1. As4 Li1 Na1 Sn4 (P2/m): r²SCAN cell volume per atom 25.0 Å3/atom
2. GeSSe, sheet: PW91 (remark: doubtful) ionization potential 6.09 eV
3. ZrS2 (zirconium disulfide), free-standing 2D crystal: GGA-PBEsol conduction band minimum below the vacuum level 5.34 eV
4. Cd1 Mg1 S4 Zn2 (P3m1), P3m1 order with 30% unlike pairs: GGA-PBEsol energy measured from that of the P3m1 ordering with an unlike-pair fraction of 20% 2.131 meV/atom
5. Au2 K1 Li1 S2 (Amm2): GGA-PBE a-axis length 6.445 Å, lattice parameter b 5.869 Å, c-axis length 8.444 Å, D_calc 5.242 g cm⁻³, average nearest-neighbor distance ⟨d_NN⟩ 2.513 Å, minimum distance from K to its nearest neighbors 3.050 Å
6. Ta2O5 (tantalum pentoxide) (Pmm2), +3% uniaxial strain along [010]: PET-MAD-S 1.6 (machine-learned potential) (remark: doubtful) cell volume per atom 12.7 Å3/atom [measured: unstrained Ta2O5 (Pmmm): volume = 12.73 Å³/atom (diffraction)]
7. B1 C1 Co2 Fe2 (Pm), -3% uniaxial strain along [100]: GGA-PBEsol cell volume per atom 9.2 Å3/atom
8. Al2 B3 Ga1 P6 (P3m1): GGA-PBEsol (remark: without LO-TO splitting) maximum zone-center phonon frequency (no LO-TO splitting) 729 cm⁻¹
9. Al1 Ga1 N1 P1 (P3m1), +2.4% uniaxial strain along [11-20]: PET-OMat-S (machine-learned potential) energy relative to the unstrained structure 3.485 meV/atom, uniaxial tensile stress (negative in compression) 2.760 GPa
10. Mg3CdZn2O6 (P3m1): GGA-PBEsol a-axis length 3.044 Å, c-axis length 15.03 Å, D_calc 5.676 g cm⁻³, average nearest-neighbor distance ⟨d_NN⟩ 2.135 Å, minimum distance from Cd to its nearest neighbors 2.313 Å, largest Cd–ligand distance in the first coordination shell 2.317 Å
11. cubic lead titanate (Pm-3m), at 3 GPa: PW91 calculated direct gap E_g,dir 1.650 eV
12. Br1 Cl1 Ge4 P2, free-standing 2D crystal, +6% uniaxial strain in its plane, at right angles to a shortest lattice vector: GGA-PBEsol a-axis length 3.677 Å, lattice parameter b 4.694 Å, average nearest-neighbor distance ⟨d_NN⟩ 2.463 Å, height difference Δz between the highest and lowest atoms 8.244 Å, minimum distance from P to its nearest neighbors 2.403 Å, largest P–ligand distance in the first coordination shell 2.470 Å
13. B2 SiCo: LDA (remark: doubtful: the cell is unstable against strain in DFT) C11 226.7 GPa, C12 256.4 GPa, C44 80.99 GPa
14. HfTi3O8 (Cmmm): PBEsol+U calculated band gap 2.22 eV
15. Mn1 P1 Sb1 Ti1 (P3m1), at 2 GPa: rSCAN magnetic moment 0.79 μB per atom
16. Cd1 Pb1 Se1 Te1 (Amm2), at 8 GPa: r²SCAN near-Fermi-level density of states (DOS, window half-width ≈ 0.2 eV) 0.105 states/eV per atom
17. Ag3 Pd1 (I4/mmm), +1.5% uniaxial strain along [001]: r²SCAN near-Fermi-level density of states (DOS, window half-width ≈ 0.2 eV) 0.273 states/eV per atom, average band velocity magnitude at E_F 10.78 10⁵ m/s
18. titanium dioxide-II (Pbcn), +1.6% uniaxial strain along [001], other dimensions held: optB88-vdW reciprocal of the direction-averaged inverse hole effective mass 1.109 m₀, energy relative to the unstrained structure 2.994 meV/atom, uniaxial tensile stress (negative in compression) 5.685 GPa [measured: unstrained TiO2 (anatase, I41/amd): hole mass = 0.8 m_e (298 K)]
19. ordered Ge0.25Si0.75O2 (C2), +2.4% uniaxial strain along [010]: rigid-ion Morse (force field) cell volume per atom 15.1 Å3/atom
20. LiCuInS3 (Imm2): GGA-PBE calculated band gap 0.00 eV
21. Ca1 Cd1 Sn2 (P4/mmm), -1.2% biaxial strain in the (001) plane: GGA-PBE near-Fermi-level density of states (DOS, window half-width ≈ 0.2 eV) 0.421 states/eV per atom, energy relative to the unstrained structure 1.703 meV/atom, mean biaxial stress (tension positive) -0.851 GPa
22. Mg3CTe (Pm-3m), +0.8% biaxial strain in the (001) plane: PET-OMat-S (machine-learned potential) energy relative to the unstrained structure 0.962 meV/atom, mean biaxial stress (tension positive) 1.038 GPa
23. Hf1 S6 Sn1 Sr2 (P4/mmm), at 2.5 GPa: GGA-PBE (remark: doubtful) near-Fermi-level density of states (DOS, window half-width ≈ 0.2 eV) 0.213 states/eV per atom
24. rock-salt niobium nitride: AM05 near-Fermi-level density of states (DOS, window half-width ≈ 0.2 eV) 0.469 states/eV per atom